Simulation summary

| formula | symmetry | system | functional | remark | result | measured |
|---|---|---|---|---|---|---|
| pyrite-type osmium ditelluride | - | - | r2SCAN+D3 | - | formation energy -0.17 eV per atom | - |
| CrBr3 (chromium(III) bromide) | R-3 | - | optB88-vdW | - | net magnetic moment 0.75 μB per atom | saturation moment per atom = 0.75 μB (extrapolated to 0 K) |
| monoclinic arsenic tritelluride | - | - | r2SCAN | - | formation energy 0.00 eV per atom | formation enthalpy = -37.656 kJ/mol, or -0.078056 eV/atom (298.15 K) |
| β-PbO2 | P42/mnm | - | LAK | - | formation energy -0.94 eV per atom | formation enthalpy = -276.6 kJ/mol, or -0.9556 eV/atom (tetragonal, 293 K) |
| TiRh | P4/mmm | - | r2SCAN+D4 | - | formation energy -0.78 eV per atom | TiRh (phase not stated): formation enthalpy = -143 kJ/mol, or -0.741 eV/atom (calorimetry at 1400 K, high-temperature mixing calorimetry) |
| TaMn2 | P63/mmc | - | vdW-DF3-opt2 | - | lattice constant a 4.769 Å; lattice constant c 7.857 Å | a = 4.864, c = 7.943 Å (C14) |
| Th3P4-type hafnium(IV) nitride | - | - | optB88-vdW | - | isotropic shear modulus 127 GPa; isotropic Young's modulus 322 GPa; isotropic Poisson's ratio 0.265; elastic constant C11 419 GPa; elastic constant C12 133 GPa; elastic constant C13 133 GPa | - |
| chalcopyrite CuGaS2 | I-42d | - | HSE06 | the highest polar mode's | TO phonon at Γ 364 cm⁻¹ | - |
| Co2B (dicobalt boride) | I4/mcm | - | revPBE+D3 | - | volume 8.4 Å³ per atom | volume = 8.85 Å³/atom (diffraction) |
| CrB-type ZrPt | - | - | r2SCAN0 | - | lattice constant a 3.378 Å; lattice constant b 10.409 Å; lattice constant c 4.293 Å | - |
| PbHfO3 | Pbam | - | PBE | - | isotropic shear modulus 70.4 GPa; isotropic Young's modulus 176 GPa; isotropic Poisson's ratio 0.251; elastic constant C11 175 GPa; elastic constant C12 74.0 GPa; elastic constant C13 54.3 GPa | - |
| Heusler Ru2MnGe | - | - | r2SCAN+rVV10 | in its own antiferromagnetic order | net magnetic moment 0.00 μB per atom | - |
| Sc3CrO6 | R-3 | - | r2SCANh | - | spin moment of Cr 2.46 μB | - |
| Na3AlF6 | P21/c | - | HSEsol | - | calculated least direct gap 9.35 eV | - |
| orthorhombic copper germanate | - | - | B3LYP | in its own antiferromagnetic order | net magnetic moment 0.00 μB per atom | - |
| rock-salt BaTe | Fm-3m | - | r2SCAN0 | - | formation energy -2.27 eV per atom | formation enthalpy = -1.397 eV/atom |
| B2 NiAl | Pm-3m | - | PBE0 | - | lattice constant a 2.866 Å | a = 2.887 Å (B2) |
| CsMnBr3 (cesium manganese tribromide) | P63/mmc | - | HSE06+D3 | - | elastic constant C33 44.1 GPa; elastic constant C44 3.3 GPa; elastic constant C66 10.8 GPa | C33 = 39.3 GPa (single crystal, 298 K, ultrasonic phase comparison), C44 = 2.9 GPa (single crystal, 298 K, ultrasonic phase comparison) |
| monoclinic lanthanum vanadate | - | - | HSE06+D3 | - | highest phonon at Γ with LO-TO splitting 984 cm⁻¹ | - |
| defect chalcopyrite HgIn2Te4 | - | - | B3LYP | - | calculated band gap 1.42 eV | band gap = 0.86 eV (defect chalcopyrite, 298 K, structure assignment uncertain) |
| bunsenite (nickel(II) oxide) | - | at the r2SCAN+U geometry | RPA | from ferromagnetic fcc Ni and O₂ molecules | formation energy -1.13 eV per atom | formation enthalpy = -240 kJ/mol (rock salt) |
| L12 LaPd3 | Pm-3m | - | r2SCAN | - | formation energy -0.82 eV per atom | - |
| ordered chalcopyrite zinc tin phosphide | - | - | vdW-DF3-opt2 | - | volume 22.8 Å³ per atom | - |
| CrB-type niobium monoboride | - | - | HSE06 | - | lattice constant a 3.279 Å; lattice constant b 8.701 Å; lattice constant c 3.158 Å | a = 3.298, b = 8.724, c = 3.166 Å (diffraction, on the paper's own axes) |
| ErSi | Cmcm | - | revPBE+D3 | - | volume 20.1 Å³ per atom | volume = 20.52 Å³/atom (diffraction) |
| B2 CoAl | Pm-3m | - | optB88-vdW | - | isotropic shear modulus 116 GPa; isotropic Young's modulus 286 GPa; isotropic Poisson's ratio 0.238; elastic constant C11 303 GPa; elastic constant C12 121 GPa; elastic constant C13 121 GPa | Young's modulus = 300 GPa |
| orpiment (As2S3) | P21/c | - | HSE06 | it relaxed far from the starting structure | calculated least direct gap 3.22 eV | As2S3 (phase not stated): smallest direct gap = 2.9 eV (single crystal, optical absorption and reflectivity) |
| orthorhombic dicalcium germanide | - | - | HSE06 | - | calculated band gap 0.77 eV | - |
| SrIn2As2 | P63/mmc | - | HSE06+D3 | - | bulk modulus 56 GPa | - |
| rock-salt sodium bromide | - | - | PET-OMAD, harmonic, on a structure that the potential relaxed and DFT didn't | - | TO phonon at Γ 136 cm⁻¹ | zone-centre TO phonon = 134 cm⁻¹ (infrared reflectivity oscillator fit) |
| SbSBr | Pnma | - | r2SCAN | - | calculated band gap 2.05 eV | band gap = 2.22 eV |
| NaInTe2 | I4/mcm | r2SCAN+rVV10 optimized structure | PBE0 | - | calculated least direct gap 2.17 eV | - |